DFT results

Nitrogen-site carbon (site 1 of 4) in Sc6GaN7 (I4/mmm) (7.14% C doping) was studied in DFT-PBEsol, where its calculated E_LUMO − E_HOMO equals 0.000 eV.
Ba5Ge2Bi (I4/mcm) was studied in optPBE-vdW, where its DOS near E_F (about ±0.4 eV) equals 0.523 states/eV per atom.
Within sX-LDA, the (001) surface of SrPb2F6 (Immm) (6.2 Å film) is found to have an E_vac − E_CBM of 2.10 eV.
Within DFT-HSE06, Na2Pb2S3 (C2/m) is found to have a smallest interatomic separation of 2.660 Å.
Within PBEsol+DMFT, tin-site niobium in α-tin monosulfide (sublattice concentration 1/16) is found to have a long-time d-shell moment in the paramagnet (maximum over sites) of 2.611 μ_B and a largest instantaneous d-shell moment m_inst of 2.854 μ_B.
Sr2LaFe3O9 (P-3m1) was studied in LDA+U, where its DOS near E_F (about ±0.4 eV) equals 0.114 states/eV per atom, its spin polarization near E_F equals 90.22 % and its maximum local spin moment equals 3.853 μ_B. In the lab, Sr2LaFe3O9 (P-3c1) shows an ordered moment of 3.28 μB (for Fe, 5 K, neutron powder diffraction).
Within DFT-HSE06, magnesium-site gold in Rb3MgH5 (I4/mcm) (sublattice concentration 1/4) is found to have a calculated largest E_g near the Fermi energy of 1.565 eV, a calculated E_LUMO − E_HOMO of 0.962 eV, a total spin moment per cell of 1 μ_B and a maximum local spin moment of 0.198 μ_B.
A neutral Zn vacancy (site 4 of 8) in Zn8S3Se3Te2 (P3m1) (48-atom cell) was studied in DFT (LDA), where its maximum local spin moment equals 0.000 μ_B.